mTASK predicts that arsenic substituting for sulfur (AsS) in rhombohedral Sb2SSe2 (R3m) (substituted fraction x = 1/7) has a theoretical widest gap near the Fermi level of 0.787 eV and a theoretical gap between filled and empty levels of 0.000 eV. In experiments on Sb2SSe2 (alloy, Pnma), the band gap is 1.25 eV (nanostructure, optical absorption).

DFT (LDA) predicts that a (11-20)-oriented slab of SrAl (≈9 Å thick, Al → Sn substitution at the outermost Al sites) has a density of states within about 0.2 eV of the Fermi level of 0.588 states/eV per atom.